Computed values

| compound | symmetry | measured | theory | band gap E_g including spin-orbit coupling (r2SCAN) [eV] |
|---|---|---|---|---|
| InAgTeS | I212121 | - | r2SCAN with spin–orbit coupling | 0.64 |
| PbWO6Se | P-1 | - | r2SCAN with spin–orbit coupling | 2.88 |
| GaPTeSe3 | P1 | - | r2SCAN with spin–orbit coupling | 1.10 |
| Rb3SeF7 | P4/mbm | - | r2SCAN with spin–orbit coupling | 4.67 |
| ZnPb2O2Cl2 | C2/m | - | r2SCAN with spin–orbit coupling | 2.74 |
| TaInBa4O8 | Cmmm | - | r2SCAN with spin–orbit coupling | 3.90 |
| InTlLi2F6 | R-3 | - | r2SCAN with spin–orbit coupling | 4.80 |
| Ge3Te2Se | Pmmn | - | r2SCAN with spin–orbit coupling | 0.21 |
| Mo3InMgLiO12 | P-1 | - | r2SCAN with spin–orbit coupling | 3.73 |
| C11H10ClNO2S | P-1 | - | r2SCAN with spin–orbit coupling | 3.90 |
| Ac2ClF5 | Immm | - | r2SCAN with spin–orbit coupling | 6.64 |
| Sr7O13B4 | C2/c | - | r2SCAN with spin–orbit coupling | 4.69 |
| ZrSe2IBr | P-1 | - | r2SCAN with spin–orbit coupling | 1.36 |
| HgThF6 | Fm-3m | - | r2SCAN with spin–orbit coupling | 4.08 |
| SiO2 | P6322 | SiO2 (amorphous, fused silica): band gap 8.9 eV | r2SCAN with spin–orbit coupling | 6.17 |
| Th3AsN3 | R-3 | - | r2SCAN with spin–orbit coupling | 0.63 |
| CdCaSrAsP | Cmc21 | - | r2SCAN with spin–orbit coupling | 1.22 |
| TiOF2 | P4/mmm | TiOF2 (cubic, Pm-3m): band gap 2.97 eV (powder, UV-Vis diffuse reflectance) | r2SCAN with spin–orbit coupling | 2.57 |
| Li2P2S6 | C2/m | - | r2SCAN with spin–orbit coupling | 2.12 |
| Re3Ba4NaO12 | Im-3m | - | r2SCAN with spin–orbit coupling | 0.64 |
| Mo3Te2Se7Br10 | P-1 | - | r2SCAN with spin–orbit coupling | 1.71 |
| Sr6CuC2N7 | P21/c | - | r2SCAN with spin–orbit coupling | 1.50 |
| Na3In3SnS8 | R-3m | - | r2SCAN with spin–orbit coupling | 1.93 |
| YS2Br2 | P-1 | - | r2SCAN with spin–orbit coupling | 1.71 |